Measurements on unstrained TiO2 (rutile, P42/mnm) find a band gap of 3.0 eV (direct). Within hybrid DFT (HSE06), rutile (TiO2) (under biaxial strain of +1% in the (001) plane, other dimensions fixed) is found to have a calculated band gap of 3.4 eV.

Within vdW-DF-cx, a sheet of Ge4SSeTe2 (+1.6% biaxial strain in its plane) is found to have a calculated band gap of 0.9 eV.

orthorhombic Y2AlN3 [Immm, no. 71] was studied in AM05, where its calculated band gap equals 0.5 eV.

Within WC, TaMoCN [P3m1] is found to have a calculated band gap of 0.0 eV.

tetragonal InGaAl2N4 [P-42m, no. 111] was studied in HSE06@PBE, where its calculated band gap equals 3.1 eV.

Within DFT (PBE), trigonal Lu2Ge2O5 [P-3m1, no. 164] is found to have a calculated band gap of 0.8 eV.

In the lab, CdF2 (Fm-3m) shows an optical gap of 8.0 eV (reflection spectroscopy). Within PBEsol+D3(BJ), CdF2 [P6222] (remark: doubtful: it relaxed to a cell whose proportions differ from the given one's by over 8%) is found to have a calculated band gap of 3.7 eV.

orthorhombic Y3AlN4 [Cmmm, no. 65] (Imma atomic arrangement) was studied in DFT (PBEsol), where its calculated band gap equals 0.3 eV.

monoclinic Y2TaAsO8 [Cm, no. 8] ((100) biaxial strain, ε = -2%) was studied in hybrid DFT (HSE06), where its calculated band gap equals 4.5 eV.

trigonal Cu2InScO4 [P-3m1, no. 164] (lattice fixed to that of Cu2InAlO4) was studied in HSEsol, where its calculated band gap equals 2.3 eV.

Within HSE03, Cr3AgN [P-4m2] is found to have a calculated band gap of 0.0 eV.

trigonal MgCdZn2O4 [P3m1, no. 156] (uniaxially strained by -3% along [1-100], zero transverse strain) was studied in DFT (PBEsol), where its calculated band gap equals 0.4 eV.

Within DFT (PBEsol), orthorhombic Li4SnSiAs4 [Amm2, no. 38] (lattice fixed to that of Li4SnSiP4) is found to have a calculated band gap of 0.0 eV.

rhombohedral Ga4Br7 [R-3m, no. 166] was studied in DFT (r2SCAN), where its calculated band gap equals 2.4 eV.

orthorhombic ordered Ge0.5Si0.5O2 [Cmmm, no. 65] (lattice fixed to that of SnSiO4) was studied in LDA+U, where its calculated band gap equals 1.4 eV.

Experiment gives Na3Sb (hexagonal, Na3As type, P63/mmc) a band gap of 1.1 eV (n-type). Within PBE+D3(BJ), hexagonal Na3Sb [P63/mmc] (+1.5% biaxial strain in the (0001) plane) is found to have a calculated band gap of 0.5 eV.

cubic WAl12 [Im-3, no. 204] was studied in revTPSS, where its calculated band gap equals 0.0 eV.

Within PBE0@PBE, trigonal ordered Cd0.5Zn0.5S [P3m1, no. 156] is found to have a calculated band gap of 3.2 eV.

tetragonal ordered Hf0.5Zr0.5Se2 [P-4m2, no. 115] was studied in GLLB-SC, where its calculated band gap equals 0.9 eV.

tetragonal ordered Na0.5Li0.5Cl [P4/mmm, no. 123] ((001) biaxial strain, ε = -3%) was studied in GW (G0W0@PBE), where its calculated band gap equals 8.4 eV.

As measured, OsAs2 (Pnnm) has an optical gap of 0.9 eV (at 300 K, by optical reflection, on a polycrystal). Within revPBE, omeiite (OsAs2) [Pnnm] is found to have a calculated band gap of 0.7 eV.

Experiment gives LiTaO3 (R3c) a band gap of 4.8 eV. Within GW (G0W0@PBE), LiTaO3 [P4/mbm] is found to have a calculated band gap of 3.6 eV.

Within DFT (PBE), In2Al3As5 [C2] is found to have a calculated band gap of 0.8 eV.

tetragonal Hf3SnS8 [P-4m2, no. 115] was studied in vdW-DF-cx, where its calculated band gap equals 0.0 eV.